First-principles data

compound & symmetry & system & functional & remark & result & expt. \\
\hline
NaLiSe(110) & F$\bar{4}$3m, No. 216 & slab thickness = 9.2 Å & SevenNet-l3i5 (machine-learned potential) & doubtful: the cells may differ in a second way, such as a distortion that only some of them made, so their differences needn't come from the stated change & surface energy σ 0.29 J m-2 & - \\
SiO$_{2}$ & - & (0001)-oriented film, approximately 7 Å thick, with S on the outermost O sites & PBE & - & ionisation energy 7.15 eV & - \\
HfTaNb$_{2}$N$_{4}$ & P3m1, No. 156 & O on the N site (next to 3 Hf and 3 Nb), site fraction 1/16 & MACE-MPA-0 (machine-learned potential) & - & ΔE$_{sub}$ -1.04 eV & - \\
FeB-type ZrSi(001) & - & slab thickness = 10.6 Å & MACE-MPA-0 (machine-learned potential) & - & surface energy σ 2.21 J m-2 & - \\
MnCoPb(11$\bar{2}$0) & P6$_{3}$/mmc, No. 194 & slab thickness = 4.5 Å & PBE & - & work function 4.01 eV & - \\
In$_{2}$GaP$_{3}$(100) & I$\bar{4}$m2, No. 119 & slab thickness = 10.1 Å & PBE+D3(BJ) & doubtful: it includes the strain energy of another functional's geometry & surface energy σ 0.88 J m-2 & - \\
TiTaRu$_{2}$ & P4/mmm, No. 123 & - & PBEsol & - & C13 220.7 GPa; C33 325.4 GPa; C44 94.82 GPa & - \\
ordered Ga$_{0.5}$Al$_{0.5}$N & P3m1, No. 156 & neutral vacancy on the N sublattice (next to 1 Al and 3 Ga), 36-atom supercell & PBEsol & - & average outward movement of the atoms coordinating the defect site -0.064 angstrom; largest atomic shift in the host crystal 0.102 angstrom & - \\
HfZrSi$_{2}$O$_{8}$ & P2, No. 3 & - & PBEsol & - & cell volume per atom 11.1 Å3/atom & - \\
ordered Hf$_{0.5}$Zr$_{0.5}$S$_{2}$ & C2/m, No. 12 & - & rev-vdW-DF2 & - & calculated band gap 0.89 eV & - \\
gamma-TiCu(001) & - & slab thickness = 5.9 Å & PBE & - & work function 4.12 eV & - \\
Ga$_{4}$Al$_{2}$N$_{5}$P & P3m1, No. 156 & Sn on the Al site (next to 4 N), site fraction 1/8 & PBE & - & near-Fermi-level density of states (DOS, window half-width ≈ 0.4 eV) 0.072 states/eV per atom & - \\
K3AgCr2O8 & P-3m1 & - & PBE & - & cell volume per atom 16.7 Å3/atom & - \\
In3PSb2 & P3m1 & Mg substituting for In (next to 1 P and 3 Sb), 1 in 12 & PET-MAD-S 1.6 (machine-learned potential) & - & ΔE$_{sub}$ -0.07 eV & - \\
KSrCO$_{3}$F(11$\bar{2}$0) & P$\bar{6}$m2, No. 187 & slab thickness = 10.5 Å & r2SCAN & - & electron affinity χ 1.41 eV & - \\
MnFe$_{3}$ & P4/mmm, No. 123 & - & PBEsol & - & near-Fermi-level density of states (DOS, window half-width ≈ 0.4 eV) 1.082 states/eV per atom; spin polarization near E$_{F}$ 40.33 %; largest local magnetic moment (spin contribution) 2.301 μ_B & - \\
TaNbW5Mo & R3m & neutral W-on-Ta antisite, 32-atom cell, from the pure elements & optB88-vdW & doubtful: it includes the strain energy of another functional's geometry & ΔE$_{f}$ 0.17 eV & - \\
LaSO & Cmce, No. 64 & - & r2SCAN+D3(BJ) & - & calculated band gap 1.84 eV & band gap = 2.56 eV (powder, diffuse reflectance) \\
α-Zr(10$\bar{1}$0) & P6$_{3}$/mmc, No. 194 & slab thickness = 13.8 Å & PBE & - & calculated band gap 0.00 eV & bulk Zr (hexagonal, P63/mmc): band gap = 0 eV (a metal, no gap) \\
Co$_{4}$HfZrSi$_{4}$(010) & C2/m, No. 12 & slab thickness = 5.5 Å & r2SCAN & - & work function 4.54 eV & - \\
WTa$_2$CN$_2$ & Amm2 & - & PBE & - & lattice parameter a 2.900 angstrom; unit-cell edge length b 9.178 angstrom; cell length c 5.185 angstrom; theoretical density 14.10 g/cm³; nearest-neighbor distance averaged over all atoms 2.071 angstrom; shortest interatomic distance 2.015 angstrom & - \\
HfSnSi$_{2}$O$_{8}$ & Imm2, No. 44 & - & PBEsol & - & average electron effective mass 0.34 m0 & - \\
In5P3As2 & R3m & - & PBEsol & - & cell volume per atom 26.5 Å3/atom & - \\
ordered Zr$_{0.5}$Ti$_{0.5}$O$_{2}$ & Pmma, No. 51 & Nb on the Ti site, 12.5% Nb substitution & PBEsol & - & lattice parameter a 3.908 angstrom; unit-cell edge length b 3.895 angstrom; cell length c 10.15 angstrom; average nearest-neighbor distance at the 6-coordinate dopant site 1.990 angstrom; lattice volume change on a per-atom basis 0.795 % & - \\
HfZrGeSiO$_{8}$ & I$\bar{4}$, No. 82 & - & PBE & doubtful & average electron effective mass 1.54 m0 & - \\
Mo & Im-3m & (001) surface, 11.0 Å film & PW91 & doubtful: it includes the strain energy of another functional's geometry & surface energy σ 3.24 J m-2 & Mo (bcc, Im-3m): mean surface energy = 2.2 J/m² \\
ZrSnS$_{2}$Te$_{2}$ & - & freestanding sheet & r2SCAN & doubtful & work function 5.05 eV & - \\
ordered Ta$_{0.5}$Nb$_{0.5}$N(11$\bar{2}$0) & P$\bar{6}$m2, No. 187 & slab thickness = 8.8 Å & PBE & doubtful: it includes the strain energy of another functional's geometry & surface energy σ 3.08 J m-2 & - \\
ordered W$_{0.2}$Mo$_{0.8}$C & Amm2, No. 38 & neutral W on the Mo site (site 1 of 2), 30-atom supercell & r2SCAN & - & near-Fermi-level density of states (DOS, window half-width ≈ 0.4 eV) 0.185 states/eV per atom & - \\
ordered Ba$_{0.75}$Sr$_{0.25}$ & Fm$\bar{3}$m, No. 225 & neutral vacancy on the Ba sublattice (next to 8 Ba), 32-atom supercell & PBEsol & - & average outward movement of the atoms coordinating the defect site -0.149 angstrom; largest atomic shift in the host crystal 0.187 angstrom & - \\
W3MoS4Te4 & Pm & As substituting for S (site 2 of 4), 1 in 8 & r2SCAN+D3(BJ) & - & lattice parameter a 6.119 angstrom; unit-cell edge length b 3.310 angstrom; cell length c 13.24 angstrom; average nearest-neighbor distance at the 3-coordinate dopant site 2.522 angstrom; lattice volume change on a per-atom basis -0.535 % & - \\
RuCS(100) & Pmn2$_{1}$, No. 31 & slab thickness = 5.7 Å & PBE & - & work function 4.61 eV & - \\